Comparing methods with experiment: band gap

Lu5Rh4Ge10 (P4/mbm): calculated: r²SCAN 0.00 eV | lab: 0 eV (tP38 (Co4Sc5Si10 type), a metal, no gap)
rhombohedral Ni3S2: calculated: PBEsol+DMFT 0.00 eV; GGA-PBEsol 0.00 eV; HSE 0.00 eV; MS2 0.00 eV; LDA (VWN) 0.00 eV; LDA 0.00 eV; r²SCAN 0.00 eV; revTPSS 0.00 eV | lab: 0 eV (a metal, no gap)
alpha-FeP4: calculated: PBE0 2.67 eV; PBEsol-1/2, on the r²SCAN structure 1.13 eV; GGA-PBE 0.88 eV; r²SCAN-L 1.03 eV; CAM-B3LYP, on the r²SCAN structure 4.82 eV; PBE0, on the r²SCAN structure 2.72 eV; GW (G₀W₀@r²SCAN) 1.28 eV; HSE 2.04 eV | lab: 0.32 eV (monoclinic, 300 K, thermal gap, twice the resistivity activation energy, resistivity vs temperature)
ThCoGa4 (Cmcm): calculated: r²SCAN+SOC 0.00 eV; WC 0.00 eV; GGA-PBEsol 0.00 eV; r²SCAN+rVV10 0.00 eV; r²SCAN 0.00 eV; AM05 0.00 eV | lab: 0 eV (metallic, no gap)